Computed values

Formula; Space group; System; Theory; Remark; Result; experiment
ordered Pd4Te0.5S0.5; P-4; applied [110]–[001] shear of +1.5%; HSE06; -; calculated band gap 0.00 eV; -
ordered In0.5Ga0.5Se; P4/mmm; -; PET-OMat-S (machine-learned potential); -; volume 23.9 Å³/atom; -
Hf2SnGeO8; Cmmm; on the lattice of Hf2TiGeO8; HSE06; -; calculated band gap 4.01 eV; -
zincblende magnesium telluride; -; ε = -4.5% along [111], all other strain components zero; HSE06+BSE; -; "reflectance at 589 nm 20.60 %; refractive index at 589 nm 2.662"; -
NiAs-type aluminium arsenide; P63/mmc; uniaxial strain ∥ [0001]: +2%; GFN1-xTB (tight binding); doubtful: it relaxed to a cell whose proportions differ from the given one's by over 8%; volume 16.9 Å³/atom; unstrained AlAs (F-43m): volume = 22.67 Å³/atom (diffraction)
ordered GeS0.4Se0.6; I4/mmm; -; PBEsol; -; volume 20.5 Å³/atom; -
NiAs-type IrSn; -; (11-20) in-plane biaxial strain of -0.75%; PBEsol; -; volume 19.0 Å³/atom; unstrained IrSn (P63/mmc): volume = 19.05 Å³/atom (diffraction)
Ta4Os; I4/m; -; HSE06; -; lowest optical phonon at the zone centre (negative if imaginary) 124.8 cm⁻¹; -
Au2Cu3; R-3m; same cell size and shape as Au2Ag3; vdW-DF-cx; -; density of states within about 0.2 eV of the Fermi level 0.319 states/eV per atom; -
P4S3; R-3m; -; r2SCAN+D3(BJ); -; "density 2.932 g/cm³; mean distance to the nearest neighbour 2.357 Å; lattice constant a 3.406 Å; lattice constant c 74.44 Å; mean distance from the P site to its first shell of neighbours 2.384 Å"; P4S3 (Pnma): density = 2.03 g/cm³ (290 K, flotation)
CrF5 (chromium(V) fluoride); C2/m; -; r2SCAN+D3(BJ); -; net magnetic moment 0.17 μB/atom; -
ScGaB2O6; R-3; -; AK13; -; calculated band gap 4.96 eV; -
ordered InTe0.5S0.5; Ima2; (001) in-plane biaxial strain of -1.2%; PBEsol; -; volume 27.3 Å³/atom; -
Ta3Nb2CrC6; P3m1; -1.5% uniaxial strain along [1-100]; LDA; -; calculated band gap 0.00 eV; -
wurtzite ZnTe; P63mc; -1% uniaxial strain along [11-20]; LDA; -; calculated band gap 1.29 eV; ZnTe (P63mc): band gap = 2.3 eV (nanostructure, micro-photoluminescence of single nanowires at room temperature)
Mg3Al2SiO8; Cm; +1% biaxial strain parallel to (010), zero out-of-plane strain; PBEsol; -; mean electron effective mass 0.35 m_e; -